DFT results

BaSr2Ti3O9 (space group P-3m1) (+2.4% biaxial strain in the (0001) plane) was studied in mBJ, where its hole effective mass m_h* harmonically averaged over directions equals 1.469 m_0.
Sr2CoZnO2Te2 (space group P3m1, no. 156) was studied in mBEEF, where its V/N equals 23.6 Å3/atom.
Within B3LYP, Ag3PS4 (space group Pmn21) is found to have a calculated E_gap of 2.59 eV. In experiments on it, the band gap is 2.43 eV (powder, diffuse reflectance).
Fe5RhCu2 (space group I4/mmm, no. 139) was studied in MACE-MPA-0 (machine-learned potential), where its enthalpy of formation equals 0.08 eV per atom.